Computed values

In experiments on Pb2OF2 (P42/nmc), the volume is 19.02 Å³/atom (diffraction).
Task: estimate the r²SCAN result for Pb2OF2 (space group P-3m1).
Answer: cell volume per atom 17.4 Å^3/atom

Q: What does r2SCAN+rVV10 give for barium thioaluminate (space group Ama2)?
A: The cell volume per atom is 25.2 Å^3/atom.